Calculated properties

monoclinic Ir2YP2 (space group C2, #5); r2SCAN; volume: 17.7 Å³/atom
rhombohedral MnTiB2O6 (space group R-3, #148); r²SCAN+U; volume: 9.6 Å³/atom
LiCo2RhO6 (space group R3); r2SCAN; volume: 9.0 Å³/atom
tetragonal PuMn2BaO6 (space group P4/mmm, #123); r²SCAN+U; volume: 11.9 Å³/atom
MgIr5B4 (space group Cmmm); r2SCAN; volume: 12.8 Å³/atom
monoclinic Co2WB3 (space group P2_1/m, #11); r2SCAN; volume: 8.7 Å³/atom
NaNb3O8 (space group Pm-3m); r2SCAN; volume: 10.0 Å³/atom; vs measured: NaNb3O8 (Pmmn): volume = 14.05 Å³/atom (diffraction)
monoclinic LaCs3Br6 (space group C2/c, #15); r²SCAN+rVV10; volume: 41.1 Å³/atom
tetragonal ThCu2N2 (space group I4_1/amd, #141), spin-paired calculation; r²SCAN+rVV10; volume: 13.8 Å³/atom
monoclinic ThHgF6 (space group P2_1/m, #11); r2SCAN; volume: 13.5 Å³/atom
orthorhombic Ba3Cl6O8 (space group Imm2, #44); r2SCAN; volume: 20.2 Å³/atom
trigonal Sr2RaI6 (space group P31m, #157); r²SCAN+rVV10; volume: 42.5 Å³/atom
triclinic PdTe2I6 (space group P-1, #2); r²SCAN+rVV10; volume: 38.9 Å³/atom
Na3Ni10O20 (space group P-1); r²SCAN+rVV10; volume: 11.4 Å³/atom
monoclinic VZnAgO4 (space group Pc, #7); PBEsol; volume: 15.0 Å³/atom
orthorhombic InAu2K (space group Cmcm, #63); r2SCAN; volume: 24.7 Å³/atom